Calculated properties

crystal & space group & system & method & bulk modulus B0 [GPa] & lab value \\
\hline
Hf₇RuO₁₆ & P1, No. 1 & - & r2SCAN meta-GGA & 164 & - \\
GaTeBr & Pnnm, No. 58 & - & r²SCAN+rVV10 & 21 & - \\
Sr₃Mg₄Ge₄ & Immm, No. 71 & - & r2SCAN meta-GGA & 48 & - \\
Ca₃Sb₂O & Cmcm, No. 63 & - & r²SCAN+rVV10 & 49 & - \\
SrNi₄As₂ & R3̄m, No. 166 & - & DFT (PBEsol) & 113 & - \\
K2SrZn2O4 & C2/m & - & r2SCAN meta-GGA & 59 & - \\
AgMg₂InSe₄ & Pmn2₁, No. 31 & - & r2SCAN meta-GGA & 49 & - \\
LiRh4Al3 & I4/mmm & - & r2SCAN meta-GGA & 188 & - \\
CaNiSi2O6 & C2/c & - & r²SCAN+U & 125 & bulk modulus 124 GPa (single crystal, single-crystal X-ray P-V data to 7.76 GPa) \\
Li₂CaTiO₄ & I4̄2m, No. 121 & - & r2SCAN meta-GGA & 86 & - \\
MoCrC & P2₁/c, No. 14 & no spin & r2SCAN meta-GGA & 294 & - \\
Tm₄PtGe₃ & Pmm2, No. 25 & - & r2SCAN meta-GGA & 96 & - \\
CuIn2AsTe2 & I-4m2 & - & r2SCAN meta-GGA & 52 & - \\
NaIn & Fd-3m & - & r2SCAN meta-GGA & 28 & - \\
TiGeSi & Fdd2, No. 43 & - & r2SCAN meta-GGA & 135 & - \\
Hf₂CN & R3̄m, No. 166 & - & r2SCAN meta-GGA & 259 & - \\